DFT results

crystal & symmetry & system & experiment & functional & mean atomic volume [Å³/atom] \\
\hline
NbP & Fm-3m & - & - & DFT (PBEsol) & 15.8 \\
rock-salt LaO & Fm-3m & - & - & SCAN & 16.9 \\
Hf2ZrTiO8 & Cmm2 & - & - & DFT (PBE) & 12.3 \\
quartz (O$_2$Si) & P3$_2$21 & (0001) in-plane biaxial strain of -3% & unstrained O2Si (P3221): volume = 12.55 Å³/atom (diffraction) & non-SCC DFTB (tight binding) & 11.6 \\
ordered Hf$_{0.5}$Zr$_{0.5}$O$_2$ & P-4m2 & (001) in-plane biaxial strain of +0.5% & - & DFT (PBE) & 11.4 \\
LiNbO$_2$ & P6$_3$/mmc & - & volume = 9.66 Å³/atom (diffraction) & DFT (PBEsol) & 9.4 \\
CdLaLiSb$_2$ & Pmmm & - & - & PET-OMat-S (machine-learned potential) & 26.6 \\
HfN & P-6m2 & - & HfN (Fm-3m): volume = 11.53 Å³/atom (diffraction) & RPBE & 12.3 \\